Computed values

Cd3MgS2Se2 (space group R3m) | PET-MAD-S 1.6 (machine-learned potential) | average volume per atom: 21 Å³/atom
Ta4Mo (space group R-3m) | GGA-PBEsol | average volume per atom: 17 Å³/atom
OPb2Se (space group P4/nmm) | GGA-PBEsol | average volume per atom: 24 Å³/atom
Au2In3P5 (space group P4/mmm) | MS1 | average volume per atom: 21 Å³/atom
MoP2 (space group Cmc21), at 3 GPa | r²SCAN | average volume per atom: 15 Å³/atom
C6H12S2 (space group P-1), at 0.5 GPa | r2SCAN+D3(BJ) | average volume per atom: 9 Å³/atom
Nb2ScSi2Y (space group Ima2) | HSE | average volume per atom: 20 Å³/atom
Ga3O14SbSi2Sr3 (space group P321) | GGA-PBEsol | average volume per atom: 13 Å³/atom
Cu2GaInS4 (space group I-42m), at 1.5 GPa | PET-OMAD-S (machine-learned potential) | average volume per atom: 19 Å³/atom
N2O7Si (space group P63/m) | r²SCAN | average volume per atom: 10 Å³/atom
NbCoSn (space group P-62m) | PET-OMat-S (machine-learned potential) | average volume per atom: 17 Å³/atom [measured: NbCoSn (F-43m): volume 17.57 Å³/atom (diffraction)]
CoGe2Ta (space group P4/nmm) | vdW-DF2 | average volume per atom: 16 Å³/atom
LaMnNP (space group P4/nmm), +3% biaxial strain in the (001) plane | r²SCAN (remark: doubtful) | average volume per atom: 16 Å³/atom
InSSc2 (space group P63/mmc) | r²SCAN | average volume per atom: 21 Å³/atom
Bi4SSeTe4 (space group C2/m), C2/m order with 67% unlike pairs | r2SCAN+D3(BJ) | average volume per atom: 33 Å³/atom
Ge2Mn2Tm (space group I4/mmm), -1.5% biaxial strain in the (110) plane | GGA-PBEsol | average volume per atom: 16 Å³/atom
Rh10SnGe5 (space group Pm), +3% biaxial strain in the (001) plane | PET-OMat-S (machine-learned potential) | average volume per atom: 15 Å³/atom
Fe2Mn6Pd (space group C2/m), -0.8% biaxial strain in the (001) plane | MACE-MPA-0 (machine-learned potential) (remark: not the ground state) | average volume per atom: 12 Å³/atom
HfMoNb2 (space group Immm) | MACE-MPA-0 (machine-learned potential) | average volume per atom: 18 Å³/atom
AlAu2Zr (space group P63/mmc), -0.8% biaxial strain in the (0001) plane | r²SCAN | average volume per atom: 18 Å³/atom
B4Mo3V (space group Cmc21), Cmc21 order with 50% unlike pairs | GGA-PBEsol | average volume per atom: 10 Å³/atom
In4Ni2Pt (space group R-3m), -1.5% uniaxial strain along [0001] | r²SCAN | average volume per atom: 19 Å³/atom
Ga2SeTe (space group P3m1) | vdW-DF | average volume per atom: 32 Å³/atom
hexagonal FeGe (space group P6/mmm), +1.6% uniaxial strain along [11-20] | GGA-PBEsol | average volume per atom: 14 Å³/atom [measured: unstrained FeGe (P213): volume 12.89 Å³/atom (diffraction)]
BaLaN (space group P4/nmm) | optB88-vdW | average volume per atom: 31 Å³/atom
Ni3AlSn2 (space group P4/mmm), at 2.5 GPa | GGA-PBEsol | average volume per atom: 14 Å³/atom
In4Pd6SnPb (space group C2/m) | PET-OMat-S (machine-learned potential) | average volume per atom: 19 Å³/atom
K2MgIBr3 (space group Immm), at 1.5 GPa | SevenNet-0 (machine-learned potential) | average volume per atom: 34 Å³/atom
BeHgZn2Te2Se2 (space group P1) | HSE | average volume per atom: 26 Å³/atom
IrMn3N (space group Pm-3m) | PET-OMat-S (machine-learned potential) (remark: not the ground state) | average volume per atom: 11 Å³/atom [measured: volume 11.98 Å³/atom (diffraction)]
Ba3CoNb2O9 (space group P-3m1) | GGA-PBEsol | average volume per atom: 13 Å³/atom
O6RuTaTi (space group P42nm) | r²SCAN | average volume per atom: 11 Å³/atom